## CrB (chromium monoboride) [Cmcm, #63]
optB88-vdW results
enthalpy of formation: -0.5 eV/atom
measured: formation enthalpy = -75.31 kJ/mol (298 K)

## C40 TaSi2 [P6422]
r2SCAN+D3 results
a-axis length: 4.752 Å
length of lattice vector c: 6.530 Å
measured: a = 4.77, c = 6.55 Å

## rock-salt silver monobromide [Fm-3m, #225]
HSE06+D3 results
a-axis length: 5.705 Å
measured: a = 5.774 Å (fcc)

## ZnHoCsTe<sub>3</sub> [Cmcm, #63]
vdW-DF-cx results
volume per atom: 35 Å^3/atom
measured: volume = 35.31 Å³/atom (153 K, diffraction)

## Tl<sub>2</sub>SeO<sub>4</sub> (thallous selenate) [Pnma, #62]
r2SCAN0 results
remark: it relaxed far from the starting structure
a-axis length: 8.135 Å
length of lattice vector b: 5.841 Å
length of lattice vector c: 11.278 Å
measured: a = 7.939, b = 6.084, c = 10.965 Å (diffraction, on the paper's own axes)

## chalcopyrite CuInS2 [I-42d]
B3LYP results
volume per atom: 23 Å^3/atom
measured: volume = 21.22 Å³/atom (diffraction)

## Sr<sub>2</sub>V<sub>3</sub>O<sub>18</sub>Se<sub>5</sub> [Pnma, #62]
PBE+U results
V spin magnetic moment m<sub>s</sub>: 0.71 Bohr magnetons

## CaMgSi (calcium magnesium silicide) [Pnma, #62]
r2SCAN+D3 results
enthalpy of formation: -0.5 eV/atom

## scheelite-type barium tungsten oxide [I4<sub>1</sub>/a, #88]
HSE06+D3 results
stiffness matrix element C33: 87.4 GPa
stiffness matrix element C44: 29.9 GPa
stiffness matrix element C66: 39.3 GPa

## Co<sub>2</sub>Sr<sub>2</sub>O<sub>5</sub> [Ima2, #46]
PBE+U results
Co spin magnetic moment m<sub>s</sub>: 2.54 Bohr magnetons
O spin magnetic moment m<sub>s</sub>: 0.24 Bohr magnetons
measured: ordered moment = 3.12 μB (for Co, give or take 0.13, the larger of two, on the octahedral site, at 10 K, by neutron diffraction, on a powder)

## K2Ca(CO3)2 [R-3m]
HSEsol results
calculated E<sub>gap</sub>: 6.2 eV

## rutile magnesium difluoride
PBE0 results
shear modulus (isotropic average): 54.1 GPa
isotropic Young's modulus: 138 GPa
Poisson coefficient ν in the isotropic approximation: 0.272
stiffness matrix element C11: 139 GPa
stiffness matrix element C12: 88.0 GPa
stiffness matrix element C13: 62.9 GPa
measured: shear modulus = 53.9 GPa, Young's modulus = 114 GPa (polycrystal), Poisson's ratio = 0.269, C11 = 140.8 GPa (single crystal, 300 K), C12 = 88 GPa (single crystal), C13 = 64.17 GPa (single crystal, 300 K)

## Ca<sub>10</sub>Ge<sub>16</sub>B<sub>6</sub>O<sub>51</sub> [Pba2, #32]
vdW-DF3-opt2 results
a-axis length: 15.147 Å
length of lattice vector b: 26.424 Å
length of lattice vector c: 4.737 Å

## Ga<sub>3</sub>Nb<sub>5</sub> [I4/mcm, #140]
PBE+D3 results
volume per atom: 16 Å^3/atom
measured: volume = 16.78 Å³/atom (diffraction)

## SmScO<sub>3</sub> (samarium scandium oxide) [Pnma, #62]
rVV10 results
a-axis length: 5.833 Å
length of lattice vector b: 8.033 Å
length of lattice vector c: 5.569 Å
measured: a = 5.762, b = 7.967, c = 5.534 Å (diffraction, on the paper's own axes)

## NdScO3 [Pnma]
r2SCAN+D3 results
a-axis length: 5.784 Å
length of lattice vector b: 7.992 Å
length of lattice vector c: 5.564 Å
measured: a = 5.777, b = 8.005, c = 5.577 Å (diffraction, on the paper's own axes)

## olivine dimagnesium silicate
BEEF-vdW results
a-axis length: 10.359 Å
length of lattice vector b: 6.064 Å
length of lattice vector c: 4.811 Å
measured: a = 10.201, b = 5.984, c = 4.755 Å (diffraction, on the paper's own axes)

## Ba<sub>2</sub>B<sub>6</sub>O<sub>13</sub>H<sub>4</sub> [P2<sub>1</sub>, #4]
PBE results
enthalpy of formation: -2.3 eV/atom

## tetragonal sodium tetrathioantimonate
revPBE results
remark: the highest of several in any direction
wavenumber of the LO mode at the zone centre: 378 cm^-1

## Yb<sub>3</sub>K<sub>6</sub>P<sub>5</sub>S<sub>20</sub> [C2/c, #15]
r2SCAN+rVV10, corrected for spin-orbit coupling results
enthalpy of formation: -1.2 eV/atom

## InAs (indium monoarsenide)
r2SCAN+D4 results
remark: without LO-TO splitting
highest Γ-point phonon frequency: 213 cm^-1
measured: highest zone-centre phonon = 215 cm⁻¹ (polycrystal, far-infrared reflectivity)

## antifluorite dimagnesium stannide [Fm-3m, #225]
HSE06, corrected for spin-orbit coupling results
enthalpy of formation: -0.2 eV/atom
measured: formation enthalpy = -80.5 kJ/mol, or -0.278 eV/atom (CaF2 type (C1), 298 K)

## monoclinic GaTe [C2/m]
r2SCAN0 results
Debye temp.: 152 K
measured: Debye temperature = 158 K (monoclinic)

## α-niobium hemicarbide [Pnma, #62]
r2SCAN-L results
enthalpy of formation: -0.6 eV/atom
measured: Nb2C (phase not stated): formation enthalpy = -190 kJ/mol (298 K)

## C15 NbCr2 [Fd-3m]
revTPSS results
a-axis length: 6.890 Å
measured: a = 6.991 Å (C15)

## Heusler FeCo<sub>2</sub>Ge
LAK results
Co spin magnetic moment m<sub>s</sub>: 1.62 Bohr magnetons
Fe spin magnetic moment m<sub>s</sub>: 3.21 Bohr magnetons
measured: ordered moment = 2.56 μB (for Fe, 5 K, powder neutron diffraction)

## Ag<sub>2</sub>RbSbS<sub>4</sub> [P3<sub>2</sub>21, #154], r2SCAN+rVV10 optimized structure
PBE0 results
calculated E<sub>gap</sub>: 2.4 eV

## TmAu2 [I4/mmm]
rev-vdW-DF2 results
a-axis length: 3.669 Å
length of lattice vector c: 8.925 Å
measured: a = 3.648, c = 8.9 Å (MoSi2 type)

## wolframite-type indium orthoniobate
LAK results
a-axis length: 4.901 Å
length of lattice vector b: 5.844 Å
length of lattice vector c: 5.185 Å
β: 90.96 deg
measured: a = 4.836, b = 5.771, c = 5.144 Å (powder X-ray diffraction, on the paper's own axes)

## columbite calcium metaniobate
r2SCANh results
enthalpy of formation: -3.1 eV/atom
measured: formation enthalpy = -2664 kJ/mol (powder, 298.15 K)

## Ni<sub>4</sub>B<sub>3</sub> [Pnma, #62]
BLYP results
enthalpy of formation: -0.2 eV/atom
measured: formation enthalpy = -179.1 kJ/mol (orthorhombic, 298 K)

## rhombohedral elemental sulfur
HSEsol results
a-axis length: 10.636 Å
length of lattice vector c: 4.467 Å
measured: a = 10.818, c = 4.28 Å (rhombohedral S6, hexagonal axes)